DFT results

At the r2SCAN level, CrMnFe2 in P4mm shows a density of states at the Fermi level of 0.61 per eV per atom.
According to r2SCAN, SrRuF6 in R-3m has a per-atom electron population of the occupied Ru(4d) states of 5.6, a normalized first moment of the occupied Ru 4d projected density of states about the VBM of -4.11 eV, a per-atom electron population of the occupied F(2p) states of 5.6 and a normalized first moment of the occupied F 2p projected density of states about the VBM of -4.87 eV.
According to r2SCAN, MgAg2 in Cmcm has a per-atom electron population of the occupied Ag(4d) states of 9.9 and a silver 4d band centre (filled states only, Fermi level at zero) of -5.12 eV.
At the r²SCAN+rVV10 level, PbZnInBr₅ in C2/c shows a convex hull distance ΔE_hull of 58 meV/atom, an E_coh of 2.76 eV atom⁻¹, a density of 4.75 g/cm^3 and a spin-orbit-corrected formation energy per atom of -0.867 eV atom⁻¹.
According to r2SCAN, Zr₂CoCuGe₂ in P3m1 (remark: metallic, and in good metals electrons carry most of the heat) has a Pugh ratio (K/G) of 1.69, a longitudinal sound velocity of 5.85 km s⁻¹, a S-wave velocity VS of 3.36 km s⁻¹, a Debye sound velocity vD of 3.74 km s⁻¹, a Debye temperature TD of 441 K and a glass limit of κ_lat of 1.1 W m-1 K-1.
According to r2SCAN, Sc₆Ir₅In in Immm has a V/N of 17 Å³ per atom.
According to r2SCAN, ScPO₄ (scandium(III) phosphate) in P6₃mc has a V/N of 22 Å³ per atom. In the lab, ScPO4 (I41/amd) shows a volume of 10.50 Å³/atom (diffraction).
According to r²SCAN+U, NaNpI₆ in R3̄ has a ΔHf of -1.0 eV atom⁻¹.